DFT results

compound & space group & functional & remark & result & experiment \\
\hline
Ni3PdSb3 & P63/mmc & r²SCAN+rVV10 & - & volume 16.7 Å³/atom & - \\
MgSe & #220 & r²SCAN & - & volume 25.3 Å³/atom & - \\
CaMo3P & #129 & r²SCAN & - & volume 17.7 Å³/atom & - \\
Mn4VO5 & I4/m & r²SCAN+U & - & energy of formation -2.00 eV/atom & - \\
BiSnCl5 & #2 & r²SCAN & - & density 4.34 g/cm³; energy above competing phases -5 meV/atom; cohesive energy 2.87 eV/atom & - \\
LaTiAs2 & #129 & r²SCAN+rVV10 & - & energy of formation -1.19 eV/atom & - \\
Bi2CoSnO6 & #15 & r²SCAN+U+rVV10 & - & largest atomic moment 2.59 μB; magnetisation 0.00 T; lead of parallel spins over the best other order -6.4 meV per magnetic atom & - \\
β-FeB & #62 & the RPA on the volume (on r²SCAN's orbitals) & - & volume by the RPA 8.28 Å³ per atom & volume 8.23 Å³/atom (300 K, diffraction) \\
Pt4Si & I4/mmm & r²SCAN & - & volume 15.4 Å³/atom & - \\
ScGaO & #147 & r²SCAN & - & volume 14.4 Å³/atom & - \\
La2HfO4 & P3m1 & r²SCAN+rVV10 & the magnetic order is undecided & largest atomic moment 0.21 μB; magnetisation 0.05 T; size of the spin polarisation at Fermi level 99 % & - \\
hexagonal Laves phase TaFe2 & - & GGA-PBEsol & - & shear modulus 133 GPa; Young's modulus 341 GPa & Young's modulus 282 GPa (nanoindentation) \\
ZrRuO4 & I41md & HSE & - & volume 11.7 Å³/atom & - \\
Fe3TaSe5 & #4 & r²SCAN+rVV10 & - & net moment 0.00 μB/atom & - \\
Ru2Cu4Si & #8 & r²SCAN & - & energy of formation -0.13 eV/atom & - \\
(10-1) SrFe2O4 surface & #4 & r²SCAN+U & may be polar & surface energy 1.21 J/m2 & - \\